- Li2KRbSe2 (P4mm, No. 99), +3% (110) biaxial strain: DFT-PBEsol computed bandgap energy 2.19 eV
- YAlSe3 (P3m1): mBEEF computed bandgap energy 1.65 eV
- In3Rh2 (P-3m1, No. 164), -0.8% uniaxial deformation along [0001]: SCAN N(E) within ~0.2 eV of EF 0.629 states/eV per atom
- InCuSiS4 (I-4, No. 82), -0.5% (001) biaxial strain: DFT (r2SCAN) static εr 9.0
- Zn2TiHf (P4/mmm, No. 123): DFT (r2SCAN) N(E) within ~0.4 eV of EF 0.791 states/eV per atom, highest Γ-point phonon frequency of the simulation cell 267.4 cm^-1
- GaIn4N5 (R-3m, No. 166): r2SCAN+D3(BJ) volume per atom 11.8 Å³/atom
- Fe2YLaGe2Si4 (Amm2, No. 38): DFT (r2SCAN) min. optical phonon freq. at Γ (imag. as negative) 95.05 cm^-1
- ZrLiNaF6 (P312, No. 149): r2SCAN+D3(BJ) highest Γ-point phonon frequency of the simulation cell 581.3 cm^-1, mixing energy relative to Na2ZrF6 and Li2ZrF6 in the P-31m structure 13.75 meV atom⁻¹
- GaScCa (P4/nmm, No. 129): DFT-PBEsol computed bandgap energy 0.00 eV
- AuScMg2 (P4mm, No. 99): WC N(E) within ~0.2 eV of EF 0.479 states/eV per atom
- Ga3CuBa (I4mm, No. 107): DFT-PBEsol volume per atom 20.6 Å³/atom
- YScAl2N4 (C2/m), +4.5% biaxial strain in the (001) plane: DFT-PBEsol E_strained − E_unstrained 38.25 meV atom⁻¹, direction-averaged in-plane stress σip (positive for tension) 11.91 GPa
- skutterudite IrSb3, -1.6% (111) biaxial strain: SOGGA volume per atom 24.2 Å³/atom [observed: unstrained IrSb3 (Im-3): volume 24.76 Å³/atom (diffraction)]
- IrNaF6 (R-3, No. 148), -1.5% uniaxial deformation along [1-100]: DFT (r2SCAN) (remark: doubtful: two programs disagree under PBEsol) volume per atom 14.4 Å³/atom
- In5P2As3 (Cm, No. 8), at 1.5 GPa: hybrid DFT (HSE06) computed direct band gap 0.894 eV [observed: In5P2As3 (alloy, F-43m): band gap 0.79 eV (film, 77 K, photoluminescence)]
- MgSr2P2 (Cmc2_1, No. 36): DFT-PBEsol K0 47 GPa
- ZnCaRb2F6 (Fm-3m, No. 225): DD-r2SCANH+SOC computed bandgap energy 11.54 eV
- Mo2W2Si7Ge (I4mm, No. 107), at 3 GPa: optPBE-vdW N(E) within ~0.4 eV of EF 0.147 states/eV per atom
- wurtzite BeTe (P63mc), +1.5% biaxial strain in the (11-20) plane: hybrid DFT (HSE06) computed direct band gap 3.495 eV, E_strained − E_unstrained 4.275 meV atom⁻¹, direction-averaged in-plane stress σip (positive for tension) 2.052 GPa [observed: unstrained BeTe (F-43m): smallest direct gap 4.2 eV]
- Be2Hg2CdTe5 (R3m, No. 160): DFT-PBEsol computed bandgap energy 0.16 eV
- SrBa5Te2Se4 (C2/m, No. 12): SevenNet-l3i5 (machine-learned potential) formation energy -1.97 eV/atom
- Zn3Be3Te4Se2 (P1, No. 1): DFT-PBEsol (remark: doubtful: it relaxed to a cell whose proportions differ from the given one's by over 8%) formation energy -0.45 eV/atom
- Cd2Rb2F4BrCl (I4mm, No. 107): WC volume per atom 23.4 Å³/atom
- Cd2ZnMgS3Se (Cm, No. 8): DFT-PBEsol static εr 9.0
- ZnIrBa2O6 (Fm-3m, No. 225), (001) biaxial strain, ε∥ = +2%, ε⊥ = 0: DFT-PBEsol (remark: not the ground state) min. optical phonon freq. at Γ (imag. as negative) 79.24 cm^-1
- CdAlSbSe (R3m), on the lattice of CdAlSbS: hybrid DFT (HSE06) computed direct band gap 1.456 eV
- AlB2-type NbB2 (P6/mmm), +1.2% shear strain between [11-20] and [0001]: DFT (r2SCAN) N(E) within ~0.2 eV of EF 0.330 states/eV per atom, ⟨vF⟩ 8.545 10⁵ m/s, E_strained − E_unstrained 0.994 meV atom⁻¹, shear stress component 2.814 GPa
- Hg4CdSe4Te (I-4m2, No. 119): DFT (r2SCAN) computed bandgap energy 0.00 eV
- YRh2Sn (I4/mmm): vdW-DF2 formation energy -0.72 eV/atom
- Sn2Ge2SSe3 (Pm, No. 6), +1% (001) biaxial strain: rVV10 volume per atom 26.6 Å³/atom
- RbBrF2 (R-3m): hybrid DFT (HSE06) (remark: without LO-TO splitting) ω_max(Γ) 476 cm^-1
- Al2GaInP4 (Cm, No. 8), -1.5% (001) biaxial strain: DFT-PBEsol static εr 11.7